Computed values

Compound & Space group & System & Functional & Remark & Result & experimental value \\
\hline
ZrNiCuSi2 & I-4m2 & +2.4% uniaxial strain along [100] & SevenNet-l3i5 (machine-learned potential) & without LO-TO splitting & top zone-centre optical mode 495 cm⁻¹ & - \\
RbNa$_{2}$CuO$_{2}$ & I4/mmm & - & DFT (PBEsol) & doubtful & c-axis length 9.484 Å & - \\
NaBaZr2O6 & P4/mmm & - & HSE06 hybrid DFT & - & density of electronic states g(E) within roughly 0.2 eV on either side of the Fermi level 0.442 states/eV per atom & - \\
In$_{5}$P$_{2}$As$_{3}$ & C2 & - & HSE06 hybrid DFT & - & theoretical minimum vertical band gap 0.765 eV & In5P2As3 (alloy, F-43m): band gap 0.79 eV (film, 77 K, photoluminescence) \\
Sr$_{2}$NiCuSb$_{2}$ & P$\bar{6}$m2 & - & DFT (PBEsol) & - & lowest zone-center optical phonon frequency (negative if imaginary) 63.18 cm⁻¹; phonon-limited in-plane resistivity ρ$_{ab}$ at 300 K 17.08 μΩ·cm; electron-phonon coupling parameter 0.202; electron mean free path λ (300 K) 10.15 nm & - \\
SbInTe2 & R-3m & - & PET-OMAD-S (machine-learned potential) & - & C$_{44}$ 33.93 GPa; Voigt-Reuss-Hill Poisson ratio ν$_{VRH}$ 0.280; polycrystalline P-wave velocity 2.929 km s⁻¹; S-wave velocity of the polycrystalline material 1.620 km s⁻¹; θ$_{D}$ from elastic constants 171.9 K & - \\
Ca$_{2}$CuO$_{3}$ & Immm & +1.5% uniaxial strain along [001] & r2SCAN meta-GGA & - & volume 12.5 A^3/atom & unstrained Ca2CuO3 (Immm): volume 12.56 Å³/atom (diffraction) \\
WNi$_{2}$ & P6/mmm & - & WC & - & lowest zone-center optical phonon frequency (negative if imaginary) 116.5 cm⁻¹ & - \\
Li3SO4F & P-43m & - & TPSS & - & volume 10.3 A^3/atom & - \\
ScPdAg & P6$_{3}$/mmc & - & DFT (PBEsol) & - & density of electronic states g(E) within roughly 0.2 eV on either side of the Fermi level 0.656 states/eV per atom; Drude plasma energy ħω_p averaged over directions 5.132 eV; ω$_{p}$ (basal plane) 5.262 eV; Drude plasma energy ħω_p along the c axis 4.861 eV; (ρλ)_avg over directions 10.80 10⁻¹⁶ Ω m²; product of resistivity and electron mean free path in the ab plane 9.762 10⁻¹⁶ Ω m² & - \\
Sc$_{4}$Bi$_{2}$AsTe & Cmmm & - & optB86b-vdW & - & density of electronic states g(E) within roughly 0.4 eV on either side of the Fermi level 0.414 states/eV per atom & - \\
Cs$_{2}$SrCdCl$_{6}$ & Fm$\bar{3}$m & -1.6% biaxial strain in the (110) plane & r2SCAN+D4 & - & static dielectric constant ε$_{0}$ 9.7 & - \\